Calculated properties

When CoPd (phase not stated) is measured, the saturation moment per atom is 1.16 μB. At the PBE level, CoPd (R-3m) shows a total magnetic moment per atom of 1.09 μB per atom.
At the PBE+D3(BJ) level, a 2D sheet of RhAsI (P3m1) (3 layers thick) (remark: doubtful) shows a vertical distance between the top and bottom atoms of 13.68 Å.
According to PET-OMat-S (machine-learned potential), a neutral tellurium-on-mercury antisite defect (Te_Hg) in ordered Cd0.5Hg0.5Te (R3m) (28-atom simulation cell, with respect to the elemental phases) has a defect formation enthalpy ΔHf of 1.34 eV.
According to PBEsol, a neutral phosphorus-on-indium antisite defect (P_In) (next to 3 P and 1 Sb) in ordered InP0.5Sb0.5 (R3m) (28 atoms per supercell) has a mean density of states in a window of roughly ±0.4 eV centred on EF of 0.122 states/eV per atom.
According to PBE+D3(BJ), a 2D sheet of SbP2 (P21/m) (2 layers thick) has a mean density of states in a window of roughly ±0.2 eV centred on EF of 0.330 states/eV per atom.
At the PET-OMAD-S (machine-learned potential) level, TiWO5 (Pmn21) shows a cell volume per atom of 13.1 Å³/atom.
Experimentally, Au (Fm-3m) has a mean surface energy of 1.4 J/m² (solid-vapor). According to LDA, a (001)-oriented surface of Au (I4/mmm) (10.1-Å-thick slab) (remark: doubtful: it includes the strain energy of another functional's geometry) has a specific surface energy of 1.62 J m-2.
According to rev-vdW-DF2, a neutral vacancy on the tellurium sublattice (V_Te) in a sheet of WSeTe (36 atoms per supercell) (remark: doubtful) has an electron affinity (EA) of 4.48 eV.
As measured, undoped Si (diamond structure, Fd-3m) has a band gap of 1.12 eV. According to PBE+D2, neutral fluorine in an interstitial position (F_i) in diamond cubic Si (32 atoms per supercell) has a calculated widest band gap in the vicinity of the Fermi level of 0.444 eV and a calculated energy gap between occupied and unoccupied states of 0.000 eV.
According to MACE-MPA-0 (machine-learned potential), the neutral molybdenum self-interstitial (Mo_i) in MoP (Amm2) (in-plane strain: +2% biaxial, plane: (10-10), cell size: 32 atoms, μ_P at the P-rich limit) has a defect formation enthalpy ΔHf of 5.99 eV.
According to PBEsol, the neutral titanium self-interstitial (Ti_i) in WTiC2 (P-6m2) (32-atom simulation cell, with respect to the elemental phases) has a defect formation enthalpy ΔHf of 2.33 eV.
According to PBEsol, YScInN3 (Pmmm) (remark: doubtful) has an average ε∞ of 10.62 and a directionally averaged long-wavelength refractive index of 3.258.
According to r2SCAN, a substitutional carbon impurity at the boron site (C_B) in GaB2As3 (Imm2) (25% C doping) has a cell parameter a of 3.653 Å, a length of lattice vector b of 10.64 Å, a c of 5.031 Å, a ⟨dNN⟩ (dopant site, 4-fold coordination) of 2.103 Å and a relative change in mean atomic volume of -0.454 %.
At the LDA level, the (100) surface of TaWMo (Fmm2) (7.9 Å film) (remark: doubtful: it includes the strain energy of another functional's geometry) shows a specific surface energy of 3.91 J m-2.
According to PBE, a substitutional gallium impurity at the silicon site (Ga_Si) (site 3 of 7) in Si7CGe6 (Cm) (14.3% Ga doping) has a mean density of states in a window of roughly ±0.4 eV centred on EF of 0.164 states/eV per atom.
At the PBEsol level, a substitutional tellurium impurity at the arsenic site (Te_As) (site 3 of 7) in In3Ga2Al2As7 (R3m) (4.76% Te doping) shows a cell parameter a of 4.172 Å, a c of 71.18 Å, a ⟨dNN⟩ (dopant site, 4-fold coordination) of 2.777 Å and a relative change in mean atomic volume of 1.714 %.
According to PBEsol, Rb2ScTlCl6 (Fm-3m) has a ρ_calc of 3.263 g/cc, an average nearest-neighbor distance of 2.793 Å, a cell parameter a of 10.88 Å and a mean separation ⟨d⟩ between rubidium and its 12 closest neighbors of 3.856 Å.
According to PBE, a neutral vacancy on the sulfur sublattice (V_S) in Ga2S2Te (I41md) (30-atom simulation cell, with respect to the elemental phases) (remark: doubtful: it includes the strain energy of another functional's geometry) has a defect formation enthalpy ΔHf of 1.85 eV.
At the SevenNet-0 (machine-learned potential) level, inverse spinel Cd2SnO4 (Imma) shows a formation energy from the elements of -1.36 eV atom⁻¹.
Experimentally, bulk Cd5SeTe4 (alloy, F-43m) has a band gap of 1.43 eV (photoluminescence). According to LDA, the (010) surface of Cd5SeTe4 (R3m) (9.1 Å film) has a calculated band gap of 1.29 eV.
At the r2SCAN level, a 2D sheet of B4N3P (R-3m) (1 monolayer) (remark: doubtful) shows an electron affinity (EA) of 2.39 eV.
According to HSE03, a (11-20)-oriented surface of BaCeO2F2 (R3m) (4.1-Å-thick slab) has a calculated direct gap Eg,dir of 3.633 eV.
At the PBE level, Fe6GaBi (P-6m2) shows a mean density of states in a window of roughly ±0.4 eV centred on EF of 0.767 states/eV per atom, a spin polarization around the Fermi energy of -15.45 % and a highest spin magnetic moment among all atomic sites of 2.221 μB.
At the HSE06 level, a 2D sheet of CaBr2 shows a calculated widest band gap in the vicinity of the Fermi level of 6.459 eV and a calculated energy gap between occupied and unoccupied states of 6.459 eV.